Benchmark for K2Pb2O3 (I213)

Density. Calculations give 5.59 g/cm³ with PBE, 5.95 g/cm³ with r2SCAN, 6.05 g/cm³ with vdW-DF-cx, 6.17 g/cm³ with r2SCAN+rVV10 and 5.8 g/cm³ with HSE06. In the lab it is 5.98 g/cm³ (cubic).

Lattice constant a. Calculations give 8.448 Å with r2SCAN. Experiment gives 8.419 Å (diffraction) and 8.42 Å (cubic, X-ray diffraction).

Volume. Calculations give 21.19 Å³/atom with vdW-DF-cx, 19.75 Å³/atom with LDA, 22.1 Å³/atom with HSE06, 21.22 Å³/atom with PBEsol, 21.54 Å³/atom with r2SCAN, 20.79 Å³/atom with r2SCAN+rVV10, 22.95 Å³/atom with PBE, 23.03 Å³/atom with MACE-MPA-0 (machine-learned potential) and 21.02 Å³/atom with vdW-DF3-opt2. Measurements give 21.31 Å³/atom (diffraction).